Calculated properties

BaAgSbSe3 (space group P21/m), (010) surface, 4.2 Å film by HSE06 → computed E_g 2.3 eV
PdSe6Cl2 (space group P21/c), Sb substituting for Se (site 1 of 3), 1 in 24 by rVV10 → total spin moment m_s of the cell 1 Bohr magnetons, maximum spin magnetic moment on a single atom 0.283 Bohr magnetons
D0a MoNi3, (001) face, 13.2 Å thick by AM05 → work function 4.1 eV
NaBa3Nb2O9 (space group No. 164) by HSE06 → density of states within about 0.4 eV of the Fermi energy 0.504 states/eV per atom
Mg3Zn2 (space group No. 71) by MS0 → density of states within about 0.2 eV of the Fermi energy 0.309 states/eV per atom
MgGa2, (0001) slab, approx. thickness 10 Å, In instead of the outermost Ga by PBEsol → work function 4.1 eV
Cs2MgCrH6 (space group No. 164), neutral Cs self-interstitial (Cs_i), supercell size: 30 atoms, reference: pure elements by PBEsol (remark: doubtful: a label or description may not fit the structure that was computed) → formation enthalpy 2.0 eV
Cs2MnSe2 (space group No. 72), P-for-Se substitution (P_Se), 1 in every 12 substituted by PBEsol (remark: not the ground state) → total spin moment m_s of the cell 29 Bohr magnetons, maximum spin magnetic moment on a single atom 4.226 Bohr magnetons
BaCa2Ag3O6 (space group No. 12) by LDA → cell volume per atom 14 Å³/atom
HfU3N4 (space group Pm-3m) by HISS → computed E_g 0.0 eV
In2SiO5 (space group No. 2), Mg-for-In substitution (Mg_In) (site 4 of 4), 1 in every 8 substituted by LDA (remark: doubtful: it includes the strain energy of another functional's geometry) → substitution energy -0.6 eV
BaPdSn (space group No. 198) by HSE06 → computed E_g 0.0 eV
CoPtZn2 (space group No. 225) by LDA+SOC → density of states within about 0.2 eV of the Fermi energy 0.518 states/eV per atom
CsCaSbCl6 (space group No. 149), (11-20) face, 10.5 Å thick by PBEsol+D3(BJ) → E_vac − E_CBM 3.5 eV
Ti3S (space group No. 63) by r2SCAN → a-axis length 3.346 Å, b-axis lattice constant 9.341 Å, cell parameter along the c axis 7.681 Å
InVSe2 (space group No. 187), (11-20) face, 4.9 Å thick by HISS (remark: doubtful) → E_vac − E_CBM 5.0 eV
Sc4STe5 (space group C2/m) by PET-OMAD-S (machine-learned potential) → cell volume per atom 26 Å³/atom
TlMnAsI6 (space group No. 149), neutral As on the I site (As_I), 27-site supercell by PBEsol → total spin moment m_s of the cell 13 Bohr magnetons, maximum spin magnetic moment on a single atom 4.424 Bohr magnetons
AlIn3As4 (space group P-43m) by PBEsol → Γ-point frequency of the computational cell's topmost phonon branch 325.9 cm^-1
CaIn2Ir4Sn4, (001) slab, film thickness ~14 Å, plane indexed on the ordered lattice by HSE06 → density of states within about 0.2 eV of the Fermi energy 0.367 states/eV per atom
chalcopyrite zinc germanium nitride by MACE-MPA-0 (machine-learned potential) (remark: without LO-TO splitting) → highest phonon wavenumber at q = 0 (without LO–TO splitting) 709 cm^-1 [lab value: ZnGeN2 (Pna21): highest zone-centre phonon = 785.9 cm⁻¹ (single crystal, polarized micro-Raman)]
TiVO4 (space group No. 44), (010) face, 5.6 Å thick by r2SCAN → E_vac − E_CBM 4.7 eV
Co7Pd (space group No. 187) by HSE06 → density of states within about 0.4 eV of the Fermi energy 0.325 states/eV per atom, spin polarization P close to the Fermi level -46.59 %, maximum spin magnetic moment on a single atom 2.138 Bohr magnetons
β-copper iodide (space group No. 164), 2D sheet, 2-layer stack by rVV10 → cleaving energy 0.3 J/m²
zinc metavanadate (space group No. 38), neutral He interstitial (He_i), supercell size: 36 atoms, reference: pure elements by PBEsol → formation enthalpy 0.1 eV
La2IrNi4Sb3 (space group No. 115) by SOGGA → formation energy -0.6 eV atom⁻¹
AgRhF5 (space group No. 15), neutral F vacancy (V_F) (site 2 of 3), supercell size: 28 atoms, reference: pure elements by SevenNet-0 (machine-learned potential) → formation enthalpy 2.2 eV
In4PAs3 (space group No. 31), (100) face, 4.3 Å thick by HSE06 → computed smallest valence-to-conduction band gap at the same k-point 2.320 eV
Zn3SiGe2C3S3 (space group No. 157) by PET-OMat-S (machine-learned potential) → aggregate shear-wave velocity V_S 3.960 km/s, θ_D from elastic constants 528.0 K
La2RhSi3 (space group No. 191), neutral La on the Rh site (La_Rh), 24-site supercell by r2SCAN+SOC → density of states within about 0.4 eV of the Fermi energy 0.442 states/eV per atom
Mo2Ga2C (space group No. 194) by PBEsol → density of states within about 0.4 eV of the Fermi energy 0.406 states/eV per atom, Hill shear modulus 92.24 GPa, E_VRH 234.2 GPa, elastic tensor component C11 270.4 GPa, elastic tensor component C12 77.35 GPa, elastic tensor component C13 122.8 GPa
Mg2Au3Ag3Hg (space group No. 8) by r2SCAN → computed E_g 0.0 eV